First-principles data

At the HSE06 hybrid DFT level, an iridium-for-silicon substitution (Ir_Si) in tribarium silicate (space group I4/mcm, #140) (1-in-4 replacement) shows a theoretical widest band gap in the vicinity of the Fermi level of 1.829 eV, a theoretical E_gap (HOMO-LUMO) of 1.829 eV, a total spin moment per cell of 1 μB and a largest atomic spin magnetic moment of 0.426 μB.
At the HSE06 hybrid DFT level, CdZn₅O₆ (space group Pm, #6) shows a theoretical widest band gap in the vicinity of the Fermi level of 1.989 eV and a theoretical E_gap (HOMO-LUMO) of 1.989 eV.
According to HSE06 hybrid DFT, Nb substituting for Ta in a sheet of TaTe2 (1 in 12) (remark: doubtful: the cells may differ in a second way, such as a distortion that only some of them made, so their differences needn't come from the stated change) has a theoretical widest band gap in the vicinity of the Fermi level of 0.312 eV and a theoretical E_gap (HOMO-LUMO) of 0.312 eV.
According to HISS+SOC, a selenium-for-sulfur substitution (Se_S) (site 1 of 3) in a sheet of ordered InGaS₁.₅Te₁.₅ (1-in-6 replacement) has a theoretical widest band gap in the vicinity of the Fermi level of 1.018 eV and a theoretical E_gap (HOMO-LUMO) of 1.018 eV.
Experiment gives undoped Bi4Si3O12 (I-43d) an optical gap of 4.35 eV (single crystal, transmission cut-off wavelength). At the HSE06 hybrid DFT level, a tungsten-for-bismuth substitution (W_Bi) in bismuth orthosilicate (space group I4̄3d, #220) (1-in-8 replacement) (remark: doubtful) shows a theoretical widest band gap in the vicinity of the Fermi level of 2.843 eV.
According to r2SCAN+D3(BJ), an arsenic-for-tellurium substitution (As_Te) (6-fold site) in Te₄O₉ (space group R3̄, #148) (1-in-8 replacement) has a theoretical widest band gap in the vicinity of the Fermi level of 2.644 eV and a theoretical E_gap (HOMO-LUMO) of 0.000 eV.
At the r2SCAN meta-GGA level, a phosphorus-for-oxygen substitution (P_O) (site 2 of 4) in Ba₄Ti₃O₁₀ (space group Fmm2, #42) (1-in-20 replacement) shows a theoretical widest band gap in the vicinity of the Fermi level of 0.449 eV and a theoretical E_gap (HOMO-LUMO) of 0.449 eV.
At the HSE06 hybrid DFT level, InAl₅AsSb₅ (space group P3m1, #156) shows a theoretical widest band gap in the vicinity of the Fermi level of 1.192 eV and a theoretical E_gap (HOMO-LUMO) of 1.192 eV.
As measured, Si (Fd-3m) has a band gap of 1.11 eV (300 K). At the HSE06 hybrid DFT level, elemental silicon (space group P2₁/m, #11) shows a theoretical widest band gap in the vicinity of the Fermi level of 1.356 eV and a theoretical E_gap (HOMO-LUMO) of 1.356 eV.
According to HSE06 hybrid DFT, a neutral In vacancy in InGa2AlAs4 (space group I-4) (40-atom cell) has a theoretical widest band gap in the vicinity of the Fermi level of 1.281 eV and a theoretical E_gap (HOMO-LUMO) of 0.000 eV.
At the GGA-PBEsol level, Cl substituting for S (site 2 of 3) in Zn8S3Se5 (space group R3m) (1 in 9) (remark: doubtful: it relaxed to a cell whose proportions differ from the given one's by over 8%) shows a theoretical widest band gap in the vicinity of the Fermi level of 1.014 eV and a theoretical E_gap (HOMO-LUMO) of 0.000 eV.
Experimentally, SnO2 (P42/mnm) has a band gap of 3.6 eV (n-type). According to PBEsol+D3(BJ), a selenium-for-oxygen substitution (Se_O) in tetragonal rutile tin(IV) oxide (doped with 3.12% selenium) has a theoretical widest band gap in the vicinity of the Fermi level of 0.509 eV and a theoretical E_gap (HOMO-LUMO) of 0.509 eV.
At the revPBE0 level, a neutral sulfur-site vacancy (V_S) (site 3 of 3) in ordered Mg₀.₅Zn₀.₅S₀.₇₅Se₀.₂₅ (space group Pm, #6) (32 atoms/cell) shows a theoretical widest band gap in the vicinity of the Fermi level of 3.786 eV and a theoretical E_gap (HOMO-LUMO) of 3.786 eV.
At the DFT-LDA level, a gallium-for-aluminum substitution (Ga_Al) (site 2 of 7) in ordered In₀.₁₂₅Al₀.₈₇₅As (space group R3m, #160) (1-in-21 replacement) shows a theoretical widest band gap in the vicinity of the Fermi level of 0.937 eV and a theoretical E_gap (HOMO-LUMO) of 0.937 eV.
At the HSE06 hybrid DFT level, a gallium-for-aluminum substitution (Ga_Al) in ordered AlAs₀.₅Sb₀.₅ (space group I4̄2d, #122) (doped with 5% gallium) shows a theoretical widest band gap in the vicinity of the Fermi level of 1.843 eV and a theoretical E_gap (HOMO-LUMO) of 1.843 eV.
According to GW (G0W0@PBEsol), a neutral tellurium-site vacancy (V_Te) (site 1 of 6) in ScSb₅Se₃Te₆ (space group P1, #1) (30 atoms/cell) has a theoretical widest band gap in the vicinity of the Fermi level of 0.776 eV and a theoretical E_gap (HOMO-LUMO) of 0.776 eV.
In the lab, undoped Sc2Se3 (Fddd) shows a band gap of 2.13 eV. At the r2SCAN meta-GGA level, neutral interstitial scandium (Scᵢ) in scandium sesquiselenide (space group R3̄, #148) (40 atoms/cell) shows a theoretical widest band gap in the vicinity of the Fermi level of 1.113 eV and a theoretical E_gap (HOMO-LUMO) of 0.000 eV.
At the HSE06 hybrid DFT level, Pb substituting for Ag (site 1 of 2) in Ag2TlAlS4 (space group I-4) (1 in 8) (remark: doubtful) shows a theoretical widest band gap in the vicinity of the Fermi level of 1.167 eV.
At the HSE06 hybrid DFT level, Ga3AlP2Sb2 (space group Amm2) shows a theoretical widest band gap in the vicinity of the Fermi level of 0.916 eV and a theoretical E_gap (HOMO-LUMO) of 0.916 eV.
According to GGA-PBEsol, ordered Pb₂CdSe₂.₅Te₀.₅ (space group P3̄m1, #164) has a theoretical widest band gap in the vicinity of the Fermi level of 0.206 eV and a theoretical E_gap (HOMO-LUMO) of 0.206 eV.
At the vdW-DF-cx level, a neutral Cs interstitial in Cs3MnI5 (space group I4/mcm) (36-atom cell) shows a theoretical widest band gap in the vicinity of the Fermi level of 2.280 eV and a theoretical E_gap (HOMO-LUMO) of 0.000 eV.
At the TASK level, a palladium-for-silicon substitution (Pd_Si) in davemaoite (monocalcium silicate) (space group Pm3̄m, #221) (doped with 12.5% palladium) shows a theoretical widest band gap in the vicinity of the Fermi level of 4.467 eV and a theoretical E_gap (HOMO-LUMO) of 1.978 eV.
At the HSE06 hybrid DFT level, In₅AlP₂As₄ (space group P3m1, #156) shows a theoretical widest band gap in the vicinity of the Fermi level of 0.872 eV and a theoretical E_gap (HOMO-LUMO) of 0.872 eV.
At the HSE06 hybrid DFT level, Sn substituting for Cu in Cu2HgSiS4 (space group Pmn21) (1 in 8) shows a theoretical widest band gap in the vicinity of the Fermi level of 1.305 eV and a theoretical E_gap (HOMO-LUMO) of 0.000 eV.
According to N12-SX, Se substituting for Te in Cs3RbTe2 (space group P-4m2) (1 in 8) has a theoretical widest band gap in the vicinity of the Fermi level of 2.536 eV and a theoretical E_gap (HOMO-LUMO) of 2.536 eV.
At the HSE06 hybrid DFT level, an oxygen-for-nitrogen substitution (O_N) (site 3 of 8) in ordered Sc₀.₃₇₅In₀.₁₂₅Al₀.₅N (space group Pm, #6) (doped with 6.25% oxygen) shows a theoretical widest band gap in the vicinity of the Fermi level of 2.043 eV, a theoretical E_gap (HOMO-LUMO) of 0.442 eV, a total spin moment per cell of 1 μB and a largest atomic spin magnetic moment of 0.111 μB.
At the B3LYP level, an iodine-for-selenium substitution (I_Se) (site 1 of 5) in ordered Hf₀.₇₅Zr₀.₂₅S₀.₇₅Se₁.₂₅ (space group P1, #1) (1-in-10 replacement) shows a theoretical widest band gap in the vicinity of the Fermi level of 0.915 eV and a theoretical E_gap (HOMO-LUMO) of 0.000 eV.
According to r2SCAN meta-GGA, Cr substituting for V in Mg3VO4 (space group Cmmm) (1 in 4) has a theoretical widest band gap in the vicinity of the Fermi level of 0.643 eV and a theoretical E_gap (HOMO-LUMO) of 0.643 eV.
In experiments on undoped Ag2GeS3 (Cmc21), the band gap is 1.98 eV (optical absorption edge). At the HSE06 hybrid DFT level, a rhenium-for-germanium substitution (Re_Ge) in Ag₂GeS₃ (space group Cmc2₁, #36) (doped with 25% rhenium) shows a theoretical widest band gap in the vicinity of the Fermi level of 1.008 eV, a theoretical E_gap (HOMO-LUMO) of 1.008 eV, a total spin moment per cell of 1 μB and a largest atomic spin magnetic moment of 0.532 μB.
When RuSi (P213) is measured, the band gap is 0.26 eV (electrical transport). According to PBEsol0, FeSi-type ruthenium monosilicide (space group P2₁3, #198) has a theoretical widest band gap in the vicinity of the Fermi level of 1.583 eV and a theoretical E_gap (HOMO-LUMO) of 1.583 eV.
Measurements on Mg3V2O8 (Cmce) find an optical gap of 3.85 eV (fundamental absorption boundary, optical absorption). According to PBE0, Mg3V2O8 (space group Cmce) has a theoretical widest band gap in the vicinity of the Fermi level of 5.740 eV and a theoretical E_gap (HOMO-LUMO) of 5.740 eV.
At the HSE06 hybrid DFT level, a manganese-for-zinc substitution (Mn_Zn) in ordered Cd₀.₅Zn₀.₅Te (space group P4̄m2, #115) (1-in-8 replacement) shows a theoretical widest band gap in the vicinity of the Fermi level of 1.706 eV, a theoretical E_gap (HOMO-LUMO) of 1.706 eV, a total spin moment per cell of 5 μB and a largest atomic spin magnetic moment of 4.631 μB.